Simulation summary

YHoN2 (P4/mmm) was studied in GGA-PBEsol, where its density equals 8.305 g/cm³, its mean distance to the nearest neighbour equals 2.414 Å, its mean distance from Ho to its 6 nearest neighbours equals 2.415 Å and its mean distance from Y to its 6 nearest neighbours equals 2.415 Å.
GaAlSe3 (R3c) was studied in GGA-PBEsol, where its density equals 5.329 g/cm³, its mean distance to the nearest neighbour equals 2.518 Å, its lattice constant a equals 6.435 Å, its lattice constant c equals 17.39 Å and its mean distance from Ga to its 6 nearest neighbours equals 2.596 Å.
TiNb2TaAl8 (Cm) was studied in GGA-PBEsol, where its density equals 5.523 g/cm³, its mean distance to the nearest neighbour equals 2.701 Å, its lattice constant a equals 7.816 Å, its lattice constant b equals 7.891 Å, its lattice constant c equals 6.449 Å and its β of the conventional cell equals 107.6 °.
HfSi2N4 (Cc) was studied in GGA-PBEsol, where its density equals 6.513 g/cm³, its mean distance to the nearest neighbour equals 1.761 Å, its lattice constant a equals 6.202 Å, its lattice constant b equals 9.590 Å, its lattice constant c equals 5.681 Å and its β of the conventional cell equals 118.7 °.
Experimentally, FeTi2O4 (Fd-3m) has a = 8.47 Å (spinel). Within GGA-PBEsol, FeTi2O4 (Fd-3m) is found to have a density of 4.826 g/cm³, a mean distance to the nearest neighbour of 1.969 Å, a lattice constant a of 8.403 Å and a mean distance from Fe to its 4 nearest neighbours of 1.943 Å.
Within GGA-PBEsol, Zn2SeS (Cm) is found to have a density of 4.827 g/cm³, a mean distance to the nearest neighbour of 2.355 Å, a lattice constant a of 14.40 Å, a lattice constant b of 3.883 Å, a lattice constant c of 6.722 Å and a β of the conventional cell of 117.8 °.
Sb5As3 (R3m) was studied in GGA-PBE, where its density equals 6.079 g/cm³, its mean distance to the nearest neighbour equals 2.783 Å, its lattice constant a equals 8.340 Å, its lattice constant c equals 11.34 Å, its mean distance from Sb to its 3 nearest neighbours equals 2.827 Å and its mean distance from As to its 3 nearest neighbours equals 2.767 Å.
Within GGA-PBE, BaPbTiSnO6 (Imm2) is found to have a density of 6.660 g/cm³, a mean distance to the nearest neighbour of 2.064 Å, a lattice constant a of 5.516 Å, a lattice constant b of 5.572 Å, a lattice constant c of 9.850 Å and a mean distance from Pb to its 4 nearest neighbours of 2.479 Å.
AuCu2AsSe3S (Cm) was studied in GGA-PBE, where its density equals 6.122 g/cm³, its mean distance to the nearest neighbour equals 2.370 Å, its lattice constant a equals 8.137 Å, its lattice constant b equals 7.988 Å, its lattice constant c equals 5.576 Å and its β of the conventional cell equals 90.38 °.
Experimentally, ZnFe2O4 (Fd-3m) has a density of 5.34 g/cm³ and a = 8.441 Å (diffraction). spinel ZnFe2O4 was studied in GGA-PBEsol (remark: not the ground state), where its density equals 5.551 g/cm³, its mean distance to the nearest neighbour equals 1.967 Å, its lattice constant a equals 8.325 Å and its mean distance from Zn to its 4 nearest neighbours equals 1.955 Å.
BiSbCl8 (Immm) was studied in PBE+D3(BJ) (remark: doubtful: the cells may differ in a second way, such as a distortion that only some of them made, so their differences needn't come from the stated change), where its density equals 3.570 g/cm³, its mean distance to the nearest neighbour equals 2.485 Å, its lattice constant a equals 7.920 Å, its lattice constant b equals 8.114 Å, its lattice constant c equals 8.893 Å and its mean distance from Sb to its 6 nearest neighbours equals 2.461 Å.
Within GGA-PBEsol, Ta3NbSi4C8 (I-4m2) is found to have a density of 7.157 g/cm³, a mean distance to the nearest neighbour of 1.961 Å, a lattice constant a of 6.405 Å, a lattice constant c of 9.550 Å, a mean distance from Nb to its 4 nearest neighbours of 2.078 Å and a mean distance from Ta to its 4 nearest neighbours of 2.073 Å.
Al2GaAs3 (Cc) was studied in GGA-PBEsol, where its density equals 4.220 g/cm³, its mean distance to the nearest neighbour equals 2.456 Å, its lattice constant a equals 6.951 Å, its lattice constant b equals 12.04 Å, its lattice constant c equals 6.951 Å and its β of the conventional cell equals 109.5 °.
RuCoNiPt2Al5 (Amm2) was studied in GGA-PBE, where its density equals 9.244 g/cm³, its mean distance to the nearest neighbour equals 2.548 Å, its lattice constant a equals 3.110 Å, its lattice constant b equals 4.151 Å, its lattice constant c equals 20.70 Å and its mean distance from Ni to its 14 nearest neighbours equals 2.740 Å.
Within GGA-PBEsol, PdPt3Ge4 (Pm) is found to have a density of 12.67 g/cm³, a mean distance to the nearest neighbour of 2.487 Å, a lattice constant a of 5.740 Å, a lattice constant b of 3.669 Å, a lattice constant c of 6.115 Å and a β of the conventional cell of 90.07 °.
Ga3Al5Sb3As5 (Cm) was studied in r²SCAN, where its density equals 4.467 g/cm³, its mean distance to the nearest neighbour equals 2.504 Å, its lattice constant a equals 14.37 Å, its lattice constant b equals 8.287 Å, its lattice constant c equals 7.181 Å and its β of the conventional cell equals 109.5 °.